Within LAK, MgZnO2 (P-4m2) is found to have a calculated E_g^dir of 2.603 eV. In the lab, MgZnO2 (alloy, P63mc) shows a band gap of 4.5 eV (film).

Cd3S2Se (P-3m1) was studied in DFT-PBE, where its calculated band gap E_g equals 0.00 eV.

Within DFT (r2SCAN), marcasite-type OsAs₂ is found to have an elastic-constant Debye temperature T_D of 447.2 K.

Within DFT (LDA), Co2Pt2PdNi (C2/m) (at 6 GPa) is found to have a magnetic moment of 0.88 Bohr magnetons per atom.

Within DFT (r2SCAN), orthorhombic BaCa₂Ti₃O₉ (#65) (at 6 GPa) is found to have an a of 5.483 Å, a unit-cell parameter b of 16.37 Å, a c lattice constant of 3.865 Å, a ρ of 4.835 g/cm3, an average distance from each atom to its closest neighbor of 2.073 Å and a shortest O–neighbor distance in the first coordination shell of 1.906 Å.

orthorhombic TaW₃ (#65) was studied in EAM (force field), where its lowest zone-center optical phonon frequency (negative if imaginary) equals 78.12 1/cm.

Within DFT-PBE, monoclinic MgCdZn₄O₆ (#8) (-1.6% uniaxial strain along [010]) is found to have a calculated E_g^dir of 0.738 eV.

orthorhombic Pb₂SnTiO₆ (#25) was studied in LAK, where its CBM effective mass equals 0.80 m_e.

Ga2Al3BN6 (P3m1) was studied in hybrid DFT (HSE06), where its calculated band gap E_g equals 4.16 eV.

Within DFT (LDA), In2AlSb3 (P3m1) is found to have a formation energy of -0.13 eV/atom.

Within DFT (LDA), trigonal ScGe₂SbS₅ (#156) is found to have a CBM effective mass of 0.78 m_e.

AlGa3O6 (R3) was studied in DFT (r2SCAN) (remark: doubtful: it includes the strain energy of another functional's geometry), where its formation energy equals -2.36 eV/atom.